| Compound | Symmetry | Functional | Result | experiment |
|---|---|---|---|---|
| ZnCaBr₄ | Pnma | HSE06 hybrid DFT | calculated least direct gap 4.85 eV; calculated band gap with spin-orbit coupling 4.75 eV | - |
| Pt₃Ir₄Hf₄Sc₃Sb₇ | R3m | r2SCAN meta-GGA | calculated least direct gap 1.14 eV | - |
| MgIn4P4Te | P3m1 | r2SCAN+rVV10 | calculated least direct gap 0.66 eV | - |
| Al₄Ga₃TlI₁₆ | P2 | HSEsol | calculated least direct gap 3.77 eV; density 4.49 g/cm³; energy above competing phases 3 meV/atom | - |
| LaRhC2 | P41 | HSE06 hybrid DFT | calculated least direct gap 0.43 eV | - |
| arsenopyrite iron arsenic sulfide | - | HSE06 hybrid DFT | calculated least direct gap 1.67 eV; calculated band gap with spin-orbit coupling 1.30 eV | band gap 0.78 eV |
| bismuth indate | Pna2₁ | r2SCANh | calculated least direct gap 4.33 eV; calculated band gap with spin-orbit coupling 3.77 eV; density 8.79 g/cm³; energy above competing phases 34 meV/atom | - |
| KSbTe2 | Fd-3m | r2SCAN meta-GGA | calculated least direct gap 1.18 eV; calculated band gap with spin-orbit coupling 0.92 eV | - |
| Pb6TeO6F6 | R-3 | HSE06 hybrid DFT | calculated least direct gap 4.09 eV | - |
| AgCs₂SbTe₄ | Fddd | HSE06 hybrid DFT | calculated least direct gap 0.88 eV; calculated band gap with spin-orbit coupling 0.69 eV | - |
| TeSeO₄ | Ima2 | HSEsol | calculated least direct gap 4.37 eV; calculated band gap with spin-orbit coupling 4.08 eV; density 4.89 g/cm³; energy above competing phases -17 meV/atom | TeSeO4 (Cc): density 4.927 g/cm³ (X-ray diffraction) |
| ScLuH₂O₂ | P4̄m2 | r2SCAN meta-GGA | calculated least direct gap 3.65 eV | - |
| Ru₂SeS₃ | R3̄ | HSE06 hybrid DFT | calculated least direct gap 1.65 eV | - |
| In₂TlKTeSe₃ | P4/mbm | HSE06 hybrid DFT | calculated least direct gap 1.85 eV | - |
| Cu2S | P43212 | HSE06 hybrid DFT | calculated least direct gap 1.89 eV | Cu2S (monoclinic low chalcocite, P21/c): smallest direct gap 1.47 eV (nanostructure, film, UV-visible reflectance) |
| MnSi₃P₅ | P1 | HSE06 hybrid DFT | calculated least direct gap 1.85 eV | - |
| Ge₂SbSe₂ | R3m | HSE06+D3 | calculated least direct gap 0.81 eV; density 5.70 g/cm³; energy above competing phases 54 meV/atom | - |
| InTlO₂ | R3̄m | HSE06 hybrid DFT | calculated least direct gap 2.08 eV; calculated band gap with spin-orbit coupling 1.20 eV | - |
| tetragonal tungsten bronze Nb₅Li₂K₃O₁₅ | P4bm | HSE06 hybrid DFT | calculated least direct gap 4.24 eV | band gap 3.2 eV (298 K) |
| Mn₂NbP₁₂ | C2/c | HSE06 hybrid DFT | calculated least direct gap 1.15 eV | - |
| PdRb₅O₂Te | P4/mmm | HSE06 hybrid DFT | calculated least direct gap 1.79 eV | - |
| In₄LiP₃Te₂ | I4̄m2 | HSE06 hybrid DFT | calculated least direct gap 1.47 eV | - |
| alpha-nitrogen trifluoride | - | HSE06 hybrid DFT | calculated least direct gap 8.95 eV | - |
| LaGa(BO3)2 | R-3 | HSE06 hybrid DFT | calculated least direct gap 7.06 eV; calculated band gap with spin-orbit coupling 6.74 eV | - |